1. rhombohedral Ga3NO3 (space group R-3m, no. 166), uniaxial [11-20] strain of +2%: GFN1-xTB (tight binding) atomic volume 11.4 A^3/atom
2. orthorhombic Fe2OF3 (space group Cmcm, no. 63): PET-OMat-S (machine-learned potential) (remark: not the ground state) atomic volume 12.1 A^3/atom
3. ordered InTe0.5Se0.5, freestanding sheet: HSE06 hybrid DFT (remark: doubtful) electron affinity 3.85 eV
4. orthorhombic Ru2P (space group Pnma, no. 62), -1% biaxial strain parallel to (001): AM05 DOS within ~0.4 eV of EF 0.866 states/eV per atom
5. cubic Na4H3F (space group Pm-3m, no. 221), uniaxial [110] strain of +0.5%: rev-vdW-DF2 calculated lowest direct bandgap 4.837 eV
6. CaF2-type CoSi2, uniaxial [111] strain of -1%: SevenNet-0 (machine-learned potential) atomic volume 12.8 A^3/atom; vs measured: unstrained CoSi2 (Fm-3m): volume 12.87 Å³/atom (diffraction)
7. rhombohedral ordered Ge0.5Si1.5C3 (space group R3m, no. 160): rev-vdW-DF2 atomic volume 10.2 A^3/atom
8. Ni (space group Fm-3m), +0.8% uniaxial strain along [001]: EAM (force field) total energy per atom referenced to zero strain 0.279 meV atom⁻¹, applied uniaxial stress (σ > 0 for tension) 1.117 GPa
9. rhombohedral ordered AlAs0.5Sb0.5 (space group R3m, no. 160), +0.5% biaxial strain parallel to (0001): PET-OMat-S+D3(BJ) (machine-learned potential) total energy per atom referenced to zero strain 0.520 meV atom⁻¹, mean in-plane stress (negative in compression) 0.638 GPa
10. rhombohedral In6WO12 (space group R-3, no. 148), -0.75% biaxial strain parallel to (0001): DFT (PBEsol) ε⊥ (normal to the (0001) plane) 0.684 %
11. tetragonal Hf2ZrO6 (space group I4/mmm, no. 139), pressure: 8 GPa: r2SCAN meta-GGA volumetric strain -2.745 %
12. Dy2Ru9Fe3P7 (space group P-6): DFT (PBE) (remark: 4f levels left out) calculated k-mesh bandgap (can be wider than the actual bandgap, values under 0.1 eV given as 0) 0.00 eV
13. LiNbO3-type MgSiO3, +1.2% biaxial strain parallel to (0001): RPBE effective mass of electrons 0.43 m₀
14. rhombohedral In3Ga3WO12 (space group R3, no. 146), +2% biaxial strain parallel to (0001), zero out-of-plane strain: r2SCAN+rVV10 calculated electronic band gap 2.52 eV
15. trigonal MnVAsBi (space group P3m1, no. 156): r2SCAN meta-GGA total magnetic moment per atom 1.15 μ_B/atom
16. body-centered cubic Nb: DFT-LDA atomic volume 17.2 A^3/atom; vs measured: volume 18.07 Å³/atom (diffraction)
17. rhombohedral Co2AgCu (space group R3m, no. 160), +1% biaxial strain parallel to (0001): SevenNet-0 (machine-learned potential) atomic volume 13.1 A^3/atom
18. monoclinic In2GaAlN4 (space group Cm, no. 8): DFT (PBE) lowest zone-center optical phonon frequency (negative if imaginary) 92.08 cm^-1
19. hexagonal HfAuGa (space group P-6m2, no. 187), +4.5% biaxial strain parallel to (0001): DFT (PBE) atomic volume 19.3 A^3/atom
20. orthorhombic InOBr (space group Pmmn, no. 59), uniaxial [010] strain of +4.5%: HSE06@PBE calculated lowest direct bandgap 3.011 eV
21. Ta2Nb2AsP3 (space group Pmm2): r2SCAN meta-GGA (remark: doubtful: the k-mesh, or the interpolation on it, may be too coarse) DOS within ~0.2 eV of EF 0.104 states/eV per atom
22. Mn2CoPd (space group P4/mmm), +2% uniaxial strain along [001], other dimensions held: DFT (PBEsol) total magnetic moment per atom 2.26 μ_B/atom
23. tausonite (SrTiO3), +4.5% biaxial strain parallel to (001), zero out-of-plane strain: GW (G0W0 from LDA) calculated electronic band gap 3.01 eV; vs measured: unstrained SrTiO3 (Pm-3m): band gap 3.2 eV (bulk)
24. GeWO5 (space group I4mm), at 4 GPa: DFT (PBE) a-axis length 5.081 Å, lattice parameter c 8.708 Å, density ρ 4.971 g/cm³, average nearest-neighbor distance ⟨dNN⟩ 1.805 Å, minimum first-shell distance around O 1.792 Å, longest O bond length in the first coordination shell 1.860 Å